First-principles data

Formula	Space group	System	Functional	Formation energy per atom [eV per atom]	measured
CuAl2-type chromium diantimonide	-	without spin polarization	r2SCAN	0.4	-
Li2Ge2Te3	R-3m	-	r2SCAN	-0.4	-
MgBeSi2C3	P63/mmc	-	r2SCANh	-0.2	-
Lu6C2O2N	C2/m	-	r2SCAN	-1.8	-
ordered Na1.5Li14.5Cu5Al11	I-43m	-	r2SCAN	-0.1	-
AlCr2Te4	Fd-3m	-	r2SCAN	-0.5	-
LiTb2Ni6Al7Si2	Cmmm	-	r2SCAN	-0.6	-
(HXe)(CN)	R3m	-	r2SCAN+rVV10	1.2	-
RaNiO(O2)	P21/m	-	HSE06	-1.5	-
Be9Si3N10	Pm	-	r2SCAN+rVV10	-1.3	-
Ba2AgP	Fm-3m	-	r2SCAN+rVV10	-0.8	-
NaCuAl2Te4	P21/m	-	r2SCAN+rVV10	-0.5	-
Y3AsN4	R3m	-	r2SCAN	-1.4	-
Ag2Cu9AuO6	P-3m1	-	r2SCAN+U	-0.5	-
Mg6Pd3Sn	Cmmm	-	r2SCAN	-0.5	-
HfSe2S	P21/m	-	vdW-DF-cx	-1.1	-
BaLa2O4	Fd-3m	-	r2SCAN	-3.4	-
Sr2Ga	Pnma	-	r2SCAN	-0.3	-
CaMgZr3C2O3	R3m	-	r2SCAN	-2.2	-
ordered AgGa0.5Al1.5	P-3m1	-	r2SCAN	0.0	-
(O2)NbF6	Immm	-	r2SCAN+rVV10	-2.2	-
Zn2PdO3	P42/mmc	-	r2SCAN	-1.2	-
monoclinic tantalum ditelluride	C2/m	-	optB88-vdW	-0.3	-
ZnCrRhO4	P4122	-	r2SCAN+U	-1.8	-
Co4Be3Si	Im-3m	-	r2SCAN	-0.4	-
PbHfO4	P21212	-	HSE06	-2.2	-
alpha-gallia	-	-	r2SCAN	-2.1	Ga2O3 (C2/m): formation enthalpy -1089 kJ/mol, or -2.258 eV/atom (298 K, Kubaschewski thermochemical tables)
HfTa2Fe3Sb3	Imm2	-	r2SCAN	-0.2	-
Ti2ONF2	P4/mmm	-	r2SCAN	-3.0	-
Na2MgZnP2	P-6m2	-	r2SCAN	-0.6	-
BiSbSe4	C2/m	-	r2SCAN+rVV10	-0.3	-
Cu2ZnGe5P8	P1	-	r2SCAN+rVV10	-0.2	-